crystal, symmetry, case, observed, method, remark, result
TiO2, Fd-3m, -1.5% biaxial strain in the (110) plane, "unstrained TiO2 (anatase, I41/amd): hole mass 0.8 m_e (298 K)", GLLB-SC, doubtful, directionally averaged hole effective mass (harmonic mean) 1.873 m₀
SbBN₂, "P3m1, No. 156", -, -, SCAN, -, average DOS within approximately ±0.4 eV of the Fermi level 0.183 states/eV per atom
face-centered cubic platinum, -, -, volume 15.09 Å³/atom (diffraction), rSCAN, -, volume per atom 15 Å^3/atom
ordered Sn₀.₅Si₀.₅O₂, "P2₁2₁2, No. 18", -, -, MACE-MPA-0 (machine-learned potential), -, "G_Hill 118.2 GPa; Hill-averaged Young's modulus 302.6 GPa; Poisson's ratio (Hill) 0.280; speed of sound (longitudinal, polycrystalline) 8.136 km/s; S-wave velocity of the polycrystalline material 4.498 km/s; Debye temperature (elastic) 692.9 K"
CuYS2, I-42d, -, -, PET-MAD-S 1.6 (machine-learned potential), -, "stiffness matrix element C44 10.26 GPa; Poisson's ratio (Hill) 0.443; speed of sound (longitudinal, polycrystalline) 4.461 km/s; S-wave velocity of the polycrystalline material 1.430 km/s; Debye temperature (elastic) 170.2 K"
ordered Ge₀.₂₅Si₀.₇₅, "Pmc2₁, No. 26", +6.75% shear strain between [001] and [100], "Ge0.25Si0.75 (diamond-type random alloy, Fd-3m): highest zone-centre phonon 502 cm⁻¹ (film, 300 K, Raman scattering)", Tersoff (force field), without LO-TO splitting, highest optical phonon frequency at Γ 526 1/cm
Al₂Cu₅Ag, "R3̄m, No. 166", -, -, EAM (force field), -, volume per atom 14 Å^3/atom
PbSi₅Ge₆, "C2, No. 5", -, -, PET-OMAD-S (machine-learned potential), -, formation energy from the elements 0.1 eV atom⁻¹
alpha-cadmium sulfate, "Pmn2₁, No. 31", -, -, r2SCAN, -, computed band gap 3.7 eV
2H-CuGaO2, P63/mmc, -1% biaxial strain in the (0001) plane, "unstrained CuGaO2 (rhombohedral delafossite, R-3m): highest zone-centre phonon 729 cm⁻¹ (Raman spectroscopy)", PET-OMAD-S (machine-learned potential), without LO-TO splitting, highest optical phonon frequency at Γ 749 1/cm
H₃Cu₂O₃Cl, "R3̄m, No. 166", +0.8% biaxial strain in the (10-10) plane, unstrained H3Cu2O3Cl (R-3m): volume 10.50 Å³/atom (diffraction), PBEsol, -, volume per atom 10 Å^3/atom
Na₂TeO₃ (sodium tellurite), "Pma2, No. 28", -, -, PBEsol, -, directionally averaged hole effective mass (harmonic mean) 1.822 m₀